crystal  symmetry  case  experiment  theory  remark  result
CaFeO2  P4/mmm  -  -  DFT (PBE)  -  net magnetization 0.77 μB per atom
Li$_{8}$SrMgB$_{4}$O$_{12}$  P2/m, No. 10  -  -  MACE-MPA-0 (machine-learned potential)  -  K$_{0}$ 76 GPa
Mo4Se7Te  Cm  -  -  r2SCAN+D3(BJ)  -  calculated VBM–CBM gap 0.91 eV
BiScO$_{3}$  R3c, No. 161  -0.5% equibiaxial strain in (0001)  -  DFT (PBEsol)  -  conduction-band effective mass 0.73 m_0
AlPAs2  P-3m1  -  -  DFT (PBEsol)  -  density of states within about 0.2 eV of the Fermi energy 0.235 states/eV per atom
Ba2SrTi3O9  Pmm2  -  -  HSE06 hybrid DFT  -  calculated E$_{g}$ (direct) 3.764 eV
Mg$_{3}$ZnS$_{4}$  Pm-3m, No. 221  6 GPa  -  r2SCAN+D4  doubtful: it includes the strain energy of another functional's geometry  ΔH relative to R-3m -1.53 meV/atom
HgMn$_{3}$Te$_{4}$  P-3m1, No. 164  ferromagnetic (10-10) planes stacked antiferromagnetically  -  rSCAN  doubtful: it includes the strain energy of another functional's geometry  energy relative to the FM-initialized state -23.68 meV per Mn atom
CoPtSi$_{2}$  Pmn2$_{1}$, No. 31  -  -  DFT (PBE)  -  V/N 13.6 Å³/atom
NaBiO$_{2}$  P4mm, No. 99  7.5 GPa  -  HSE06@PBE  -  calculated VBM–CBM gap 1.34 eV
BiBr3  P-31m  -  BiBr3 (C2/m): volume 36.37 Å³/atom (diffraction)  PBE+D3  -  V/N 35.6 Å³/atom
PdAuSn$_{8}$  C222, No. 21  -  -  PET-MAD-S 1.6 (machine-learned potential)  without LO-TO splitting  highest-frequency Γ mode without LO–TO splitting 141 1/cm
LiInBr2I2  P2/m  +2% biaxial strain in the (100) plane, other dimensions held  -  PBE+D3(BJ)  -  E(ε) − E(0) 3.315 meV/atom; half-trace of the in-plane stress tensor (compression negative) 0.906 GPa
CdSnSb$_{2}$  R3m, No. 160  -  -  PET-OMAD-S (machine-learned potential)  -  G$_{VRH}$ 13.95 GPa; E$_{VRH}$ 37.60 GPa; single-crystal elastic constant C11 65.98 GPa; single-crystal elastic constant C12 39.43 GPa; single-crystal elastic constant C13 25.01 GPa; single-crystal elastic constant C33 62.52 GPa
W$_{4}$SeTe$_{7}$  Pm, No. 6  +4.5% equibiaxial strain in (001)  -  r2SCAN+D3(BJ)  -  longest center-to-vertex distance in the W coordination polyhedron 2.998 Å; strain perpendicular to the (001) plane -5.516 %
NbNiSi$_{4}$  F222, No. 22  -  -  DFT-LDA  -  density of states within about 0.2 eV of the Fermi energy 0.706 states/eV per atom